Simulation summary

We ran r2SCAN on Co1 P1 Ta4 (P4/mcc, tetragonal) and found that its E_f is -0.48 eV/atom.

When Ga1 N4 Ta1 Zn2 (I-42m, tetragonal) is calculated with r2SCAN, the E_f is -0.66 eV/atom.

When Ag1 Br1 I1 (Cm, monoclinic) is calculated with LDA, the E_f is -0.16 eV/atom.

We ran rev-vdW-DF2 on Bi2 Ge1 Te4 (R3m, rhombohedral) and found that its E_f is -0.17 eV/atom. In the lab, Bi2 Ge1 Te4 (alloy, R-3m) shows a formation enthalpy of -114 kJ/mol, or -0.1688 eV/atom (quantitative DTA).

When Ac2HfO5 (Pnma) is calculated with r2SCAN, the E_f is -3.64 eV/atom.

When As2 Cd4 Cu1 Rb1 (R-3m, rhombohedral) is calculated with PBE, the E_f is -0.17 eV/atom.

When B4 Eu1 Os1 (Cmmm, orthorhombic) is calculated with r2SCAN, the E_f is -0.44 eV/atom.

We ran r2SCAN on Ag2 Bi2 Th1 (P-3m1, trigonal) and found that its E_f is -0.24 eV/atom.

We ran rev-vdW-DF2 on Se5 Th2 (P4_2/nmc, tetragonal) and found that its E_f is -1.61 eV/atom.

We ran r2SCAN+rVV10 on BeBr2 (Ibam) and found that its E_f is -1.14 eV/atom. When it is measured, the formation enthalpy is -88.4 kcal/mol (298 K).

We ran r2SCAN+rVV10 on Bi1 Mg1 Sb1 Sr1 (P4/nmm, tetragonal) and found that its E_f is -0.83 eV/atom.

We ran r2SCAN+rVV10 on Bi4 K3 Li2 (I4/mmm, tetragonal) and found that its E_f is -0.47 eV/atom.

We ran r2SCAN+rVV10 on H3 O7 U1 V1 (P2_1/c, monoclinic) and found that its E_f is -2.20 eV/atom.

When YHgTlPb (P4/mmm) is calculated with r2SCAN, the E_f is -0.37 eV/atom.

We ran r2SCAN on Hg1 O6 Sr2 U1 (R-3m, rhombohedral) and found that its E_f is -2.81 eV/atom.

When Co1 K3 O4 (I-42m, tetragonal) is calculated with r2SCAN+U, the E_f is -1.29 eV/atom.

We ran PBEsol on Al1 Li1 Ni1 Si1 (F-43m, cubic) and found that its E_f is -0.42 eV/atom.

We ran r2SCAN+rVV10 on ordered In0.5Ga0.5S (I4/mcm, tetragonal) and found that its E_f is -0.46 eV/atom.

We ran r2SCAN+rVV10 on As1 Au1 Sb1 (P2_13, cubic) and found that its E_f is -0.02 eV/atom.

We ran r2SCAN+rVV10 on Pd5 Se2 Tl2 (P4/mmm, tetragonal) and found that its E_f is -0.35 eV/atom.

We ran r2SCAN on Ga1 Sn1 Sr1 (P3m1, trigonal) and found that its E_f is -0.60 eV/atom.

We ran r2SCAN on Al1 B1 Cr1 (Cmcm, orthorhombic) (ISPIN = 1) and found that its E_f is -0.33 eV/atom.

When K3Be2(N3)N2 (Aea2) is calculated with r2SCAN, the E_f is -0.39 eV/atom.

We ran r2SCAN+rVV10 on Bi1 Te3 Tl3 (R3c, rhombohedral) and found that its E_f is -0.33 eV/atom.